First-principles data

Calculations on a barium-for-strontium substitution (Ba_Sr) in Sr2Ag4ZnSn3 [#21] (site fraction 1/6) with rev-vdW-DF2 yield a density of states within about 0.4 eV of the Fermi level of 0.443 states/eV per atom. With r2SCAN meta-GGA, we obtain for a neutral Ga vacancy (site 3 of 5) in InGa5P4As2 [Cm] (36-atom cell) a mean outward shift of the defect site's first shell of neighbours of -0.134 Å and a largest shift of a host atom of 0.220 Å. With DFT-LDA, we obtain for a hafnium-for-tantalum substitution (Hf_Ta) (site 2 of 2) in SrTa4O11 [#182] (site fraction 1/8) (remark: doubtful: it includes the strain energy of another functional's geometry) a substitution energy of 0.96 eV. Calculations on Fe5PtPd3Ni [#99] with HSE06 hybrid DFT yield a net magnetic moment of 1.84 μB/atom. In experiments on bulk Fe (Im-3m), the band gap is 0 eV (a metal, no gap). Calculations on Fe (0001) [#166] (slab thickness = 3.9 Å) with HSE06 hybrid DFT yield a theoretical band gap of 0.00 eV. With HSE06 hybrid DFT, we obtain for KTe (11-20) [#194] (slab thickness = 8.3 Å) a theoretical band gap of 1.55 eV. With r2SCAN meta-GGA, we obtain for Y6BiSe5 [#12] a density of states within about 0.4 eV of the Fermi level of 0.448 states/eV per atom. With HSE06 hybrid DFT, we obtain for La2NiTiO6 (11-20) [#148] (slab thickness = 11.1 Å) (remark: not the ground state) a mean distance to the nearest neighbour of 2.011 Å, a distance between the film's outermost nuclei of 10.26 Å and a shortest distance between two atoms of 1.812 Å. Calculations on Y5Sn3 (101) [#140] (slab thickness = 10.8 Å) with PET-MAD-S 1.6 (machine-learned potential) yield a surface energy of 1.01 J/m2. With DFT-LDA, we obtain for Ca2Mg3Zn [#194] a theoretical band gap of 0.00 eV. Calculations on a neutral Cu interstitial in BeY3CrS7 [P63] (24-atom cell) with r2SCAN meta-GGA (remark: not the ground state) yield a largest shift of a host atom of 0.604 Å. With DFT (PBEsol), we obtain for Sr2Rh2GeSi [#99] a lattice constant a of 4.094 Å and a lattice constant c of 8.447 Å. Calculations on a (101) film of CaY4Pt5 (about 10 Å thick ({510} on the underlying cubic axes), with Au for the outermost Pt) with DFT (PBEsol) yield a mean distance to the nearest neighbour of 2.849 Å, a height between the outermost atoms of 9.545 Å and a distance from a replaced site to the nearest atom of the rest of the film of 2.910 Å. Calculations on the (10-10) surface of ScV2B6 [P6/mmm] (18.1 Å film) with DFT (PBEsol) yield a work function of 5.46 eV. With HSE06 hybrid DFT, we obtain for La4N2O [R-3m] a theoretical band gap of 0.00 eV. With DFT (PBEsol), we obtain for the (100) surface of Rb2NaZrOF5 [I4mm] (9.2 Å film) an ionization energy of 6.31 eV.